DFT results

LiTiIrSi (F-43m) | SCAN+rVV10 | atomic volume 12.9 Å³ per atom
Cd<sub>3</sub>MgSe<sub>3</sub>Te (#25), -0.5% biaxial strain in the (001) plane | SOGGA | atomic volume 22.7 Å³ per atom
RhSn2 (Pnma) | DFT (r2SCAN) | atomic volume 20.2 Å³ per atom; vs expt.: RhSn2 (I4/mcm): volume = 19.37 Å³/atom (diffraction)
Sc<sub>2</sub>Ba<sub>2</sub>O<sub>5</sub> (#55), at 8 GPa | rigid-ion Morse (force field) | atomic volume 14.6 Å³ per atom
InGaFe (#47), spins ferromagnetic | DFT-PBEsol | atomic volume 16.7 Å³ per atom
Ga2TeSe (P-3m1), at 4 GPa | PET-OMAD-S+D3(BJ) (machine-learned potential) | atomic volume 23.4 Å³ per atom
In4AlPSb4 (R3m) | DFT (r2SCAN) | atomic volume 32.0 Å³ per atom
GaAlCo<sub>2</sub>Ta<sub>8</sub> (#89), -1% biaxial strain in the (001) plane | PET-OMat-S (machine-learned potential) | atomic volume 16.3 Å³ per atom
CdZnS2 (P3m1), -1% biaxial strain in the (0001) plane | DFT-PBEsol | atomic volume 21.7 Å³ per atom
Bi<sub>2</sub>SSe<sub>2</sub> (#160) | r2SCAN+D3(BJ) | atomic volume 28.0 Å³ per atom
SrBaGeAs<sub>2</sub> (#4), +1.5% biaxial strain in the (001) plane | DFT (r2SCAN) | atomic volume 30.7 Å³ per atom
BaKP (#216), +1.2% biaxial strain in the (110) plane | hybrid DFT (HSE06) | atomic volume 37.5 Å³ per atom
Al<sub>3</sub>Ru<sub>2</sub> (#139), -1.5% biaxial strain in the (001) plane | OFR2 | atomic volume 13.2 Å³ per atom
NbTiSc<sub>2</sub>Ge<sub>2</sub> (#115), -1.5% biaxial strain in the (001) plane | DFT (r2SCAN) | atomic volume 18.4 Å³ per atom
Hf3ZrPd4Ge4 (Pm), -1% biaxial strain in the (001) plane | DFT-PBEsol | atomic volume 16.3 Å³ per atom
NiSi (#123) | DFT-PBEsol | atomic volume 11.0 Å³ per atom; vs expt.: NiSi (Pnma): volume = 12.15 Å³/atom (diffraction)
Al<sub>2</sub>GaBP<sub>4</sub> (#44) | GFN1-xTB (tight binding) | atomic volume 19.4 Å³ per atom
Fe<sub>2</sub>SrSe<sub>4</sub> (#87), +1.6% biaxial strain in the (001) plane | SevenNet-0 (machine-learned potential) | atomic volume 24.5 Å³ per atom
CoCaGe (#62), at 6 GPa | r2SCAN+rVV10 | atomic volume 16.1 Å³ per atom
elpasolite YNaCs<sub>2</sub>Br<sub>6</sub> (#225), -0.8% biaxial strain in the (001) plane | PET-OMat-S (machine-learned potential) | atomic volume 37.6 Å³ per atom; vs expt.: unstrained YNaCs2Br6 (Fm-3m): volume = 36.12 Å³/atom (diffraction)
Cr<sub>2</sub>OSBr<sub>2</sub> (#59), at 0.5 GPa | r2SCAN+rVV10 | atomic volume 19.8 Å³ per atom
C<sub>4</sub>H<sub>6</sub>N<sub>2</sub>Se<sub>4</sub> (#2), at 1 GPa | r2SCAN+D3(BJ)-ATM | atomic volume 12.7 Å³ per atom
AlMnNi2C (P4/mmm) | DFT-PBEsol | atomic volume 10.3 Å³ per atom
In<sub>4</sub>CuNi<sub>2</sub> (#166) | r2SCAN+rVV10 | atomic volume 18.5 Å³ per atom
NiGe<sub>2</sub> (#12), +1.5% uniaxial strain along [100] | DFT (r2SCAN) | atomic volume 15.1 Å³ per atom
In<sub>7</sub>As<sub>4</sub>Sb<sub>3</sub> (#146) | SevenNet-l3i5 (machine-learned potential) | atomic volume 32.5 Å³ per atom
Nb7Ge (Pm-3) | DFT-PBEsol | atomic volume 17.3 Å³ per atom
TaSn<sub>3</sub>TeSe<sub>7</sub> (#6) | rVV10 | atomic volume 27.6 Å³ per atom
SnCd<sub>2</sub>Sr<sub>3</sub>Ge (#15) | PET-OMat-S (machine-learned potential) | atomic volume 32.5 Å³ per atom
Pb<sub>3</sub>O<sub>4</sub> (#55), +1% uniaxial strain along [100] | DFT-PBEsol | atomic volume 16.7 Å³ per atom; vs expt.: unstrained Pb3O4 (P42/mbc): volume = 18.20 Å³/atom (293 K, diffraction)
C<sub>10</sub>Br<sub>8</sub>N<sub>2</sub> (#14), at 1 GPa | DFT (LDA) | atomic volume 17.9 Å³ per atom
GaZnNiRh (#216), +3.6% biaxial strain in the (110) plane | SCAN | atomic volume 12.9 Å³ per atom